gamma-FeO(OH) (Cmc21): theory against experiment

### Volume
| source | value | notes |
|---|---|---|
| experiment | 9.31 Å³/atom | diffraction |
| r2SCAN+rVV10 | 9.1 Å³/atom | calculated |
| r2SCAN+U | 9.35 Å³/atom | calculated |
| DFT-PBE | 9.4 Å³/atom | calculated |
| DFT-r2SCAN | 9.24 Å³/atom | calculated |
| r2SCAN+U+rVV10 | 9.21 Å³/atom | calculated |

### Density
| source | value | notes |
|---|---|---|
| experiment | 3.96 g/cm³ | lepidocrocite, γ, calculated from X-ray cell |
| experiment | 3.961 g/cm³ | lepidocrocite, X-ray |
| r2SCAN+rVV10 | 4.05 g/cm³ | calculated |
| DFT-PBE | 3.92 g/cm³ | calculated |
| r2SCAN+U | 3.95 g/cm³ | calculated |
| r2SCAN+U+rVV10 | 4.01 g/cm³ | calculated |
| DFT-r2SCAN | 3.99 g/cm³ | calculated |

### Formation energy
| source | value | notes |
|---|---|---|
| experiment | -549.6 kJ/mol, or -1.424 eV per atom | formation enthalpy, at 298 K, by acid-solution calorimetry |
| DFT-PBE | -1.135 eV/atom | calculated |
| r2SCAN+U | -1.463 eV/atom | calculated |
| r2SCAN+U+rVV10 | -1.463 eV/atom | calculated |
| r2SCAN+rVV10 | -1.446 eV/atom | calculated |
| DFT-r2SCAN | -1.413 eV/atom | calculated |